Computed values

We ran rev-vdW-DF2 on molybdenum(IV) selenide (P-6m2) (at 1 GPa) and found that its hole conductivity effective mass (directional harmonic mean) is 1.067 mₑ. Measurements on MoSe2 (phase not stated) find a hole mass of 0.75 m_e (monolayer, spin-resolved, heavier of two spin-split valence bands).
When Sn<sub>13</sub>C (I-4m2) is calculated with BEEF-vdW, the density of electronic states g(E) within roughly 0.4 eV on either side of the Fermi level is 0.209 states/eV per atom.
When Pb<sub>6</sub>Zn<sub>4</sub>Se<sub>4</sub>TeS<sub>5</sub> (Pm) is calculated with DFT-r2SCAN, the effective mass of electrons is 0.23 mₑ.
We ran DFT-PBEsol on Pb<sub>2</sub>MgSTeSe (Cm) (remark: without LO-TO splitting) and found that its ω<sub>max</sub>(Γ) is 242 cm-1.
When C<sub>5</sub>H<sub>8</sub>Te<sub>3</sub> (C2/c) is calculated with revM06, the calculated smallest direct gap is 3.118 eV.
When FeRu<sub>5</sub>Si<sub>4</sub> (P4/mmm) is calculated with DFT-HSE06 (remark: not the ground state), the enthalpy of formation is -0.75 eV/atom.
We ran MACE-MPA-0 (machine-learned potential) on PtCu<sub>4</sub>In (P-6m2) and found that its volume is 14.5 A^3/atom.
We ran HSE12s on Hf<sub>2</sub>NiSi<sub>2</sub> (C2/m) and found that its volume is 15.5 A^3/atom.
We ran DFT-HSE06 on Mg<sub>4</sub>Zn<sub>3</sub>CdSe<sub>8</sub> (C2) and found that its volume is 25.4 A^3/atom.
We ran AK13 on GaAlS<sub>3</sub> (Cmc2<sub>1</sub>) and found that its calculated energy gap is 3.56 eV.
We ran SevenNet-l3i5 (machine-learned potential) on InGa<sub>6</sub>P<sub>4</sub>Sb<sub>3</sub> (Cm) (+0.5% [010] uniaxial strain) and found that its elastic strain energy is 0.146 meV per atom and its tension-positive uniaxial stress is 0.375 GPa.
We ran DFT-PBEsol on Nb4C3P (R-3m) and found that its lowest zone-centre optic mode frequency (negative when imaginary) is 102.8 cm-1.
When hexagonal Mn<sub>3</sub>Ge (-0.75% [0001] uniaxial strain) is calculated with DFT-r2SCAN, the density of electronic states g(E) within roughly 0.2 eV on either side of the Fermi level is 0.717 states/eV per atom, the maximum local spin moment is 3.505 Bohr magnetons, the elastic strain energy is 0.390 meV per atom and the tension-positive uniaxial stress is -1.289 GPa. Experimentally, unstrained Mn3Ge (D0_19, P63/mmc) has an ordered moment of 2.4 μB (for Mn, 77 K, composition Mn3.4Ge).
We ran DFT-HSE06 on Ba<sub>4</sub>Sr<sub>3</sub>MgGe<sub>4</sub> (Pm) and found that its enthalpy of formation is -0.57 eV/atom.
We ran PET-OMat-S (machine-learned potential) on MnFe<sub>2</sub>Pt<sub>2</sub>Co<sub>5</sub> (P4mm) and found that its volume is 12.3 A^3/atom.
We ran DFT-r2SCAN on SrCa<sub>3</sub>Cu<sub>4</sub> (P3m1) (+2% strain along [1-100], no Poisson relaxation) and found that its density of electronic states g(E) within roughly 0.2 eV on either side of the Fermi level is 0.517 states/eV per atom, its elastic strain energy is 2.328 meV per atom and its tension-positive uniaxial stress is 1.332 GPa.
We ran HSEsol on Cu<sub>2</sub>ZnSi<sub>2</sub> (C2/m) ((001) biaxial strain, ε<sub>∥</sub> = +2%, ε<sub>⊥</sub> = 0) and found that its density of electronic states g(E) within roughly 0.2 eV on either side of the Fermi level is 0.240 states/eV per atom, its elastic strain energy is 8.320 meV per atom and its mean in-plane normal stress in the tension-positive convention is 4.439 GPa.
We ran DFT-PBEsol on Cu<sub>2</sub>HgGeOTe<sub>3</sub> (Cm) and found that its D<sub>calc</sub> is 7.061 g/cm³, its avg. NN distance r<sub>NN</sub> is 2.256 Å, its a is 8.350 Å, its b is 8.310 Å, its unit cell dimension c is 6.765 Å and its angle between the a and c axes of the conventional cell is 126.8 deg.
We ran DFT-HSE06 on stannite Cu<sub>2</sub>ZnGeTe<sub>4</sub> and found that its calculated smallest direct gap is 0.499 eV.
We ran vdW-DF on Cd<sub>2</sub>Hg<sub>3</sub>Se<sub>5</sub> (R3m) (remark: doubtful: it includes the strain energy of another functional's geometry) and found that its enthalpy of formation is -0.39 eV/atom.
We ran MACE-MPA-0 (machine-learned potential) on Sc<sub>6</sub>GeTe<sub>3</sub>Se<sub>2</sub> (C2/m) and found that its K<sub>0</sub> is 63 GPa.
We ran PET-OMat-S (machine-learned potential) on Rb<sub>2</sub>LaReN<sub>4</sub> (I-4) (remark: doubtful: it relaxed to a cell whose proportions differ from the given one's by over 8%) and found that its enthalpy of formation is -0.65 eV/atom.
When LuCu4 (I4/m) (on the lattice of LuAg4) is calculated with BEEF-vdW, the density of electronic states g(E) within roughly 0.2 eV on either side of the Fermi level is 0.377 states/eV per atom.
When trirutile manganese(II) antimonate is calculated with DFT-HSE06 (remark: not the ground state), the maximum local spin moment is 4.560 Bohr magnetons. When MnSb2O6 (P321) is measured, the ordered moment is 4.6 μB (for Mn, at 2.6 K, by neutron diffraction, on a powder).
We ran LDA (VWN) on copper dichloride (P2<sub>1</sub>/c) and found that its maximum local spin moment is 0.000 Bohr magnetons. Experiment gives CuCl2 (monoclinic layered, C2/m) an ordered moment of 0.5 μB (for Cu, 2 K, neutron powder diffraction).
We ran DFT-r2SCAN on Ti<sub>3</sub>Al<sub>7</sub> (C2/m) ((001) biaxial strain, ε<sub>∥</sub> = -3.6%, ε<sub>⊥</sub> = 0) and found that its density of electronic states g(E) within roughly 0.2 eV on either side of the Fermi level is 0.427 states/eV per atom, its elastic strain energy is 41.16 meV per atom and its mean in-plane normal stress in the tension-positive convention is -12.39 GPa.
We ran MS-B86bl on Sc<sub>3</sub>GaAl<sub>4</sub>N<sub>8</sub> (Cm) (-1% equibiaxial strain in (010)) and found that its effective mass of electrons is 0.33 mₑ.
When Na<sub>2</sub>LaSbSe<sub>4</sub> (P2/m) is calculated with r2SCAN-L, the volume is 26.9 A^3/atom.
When Ta<sub>7</sub>Mo (I4/mmm) (+0.5% equibiaxial strain in (001)) is calculated with EAM (force field), the volume is 17.7 A^3/atom.
When WMo2CrC4 (Cm) is calculated with TM (remark: doubtful: it includes the strain energy of another functional's geometry), the enthalpy of formation is -0.14 eV/atom.
When KAs<sub>4</sub>N<sub>3</sub>O<sub>6</sub> (P6/mmm) is calculated with DFT (LDA), the volume is 15.4 A^3/atom.
We ran HSE12s on Sc<sub>2</sub>HfIn (P4/mmm) and found that its lowest zone-centre optic mode frequency (negative when imaginary) is 98.69 cm-1.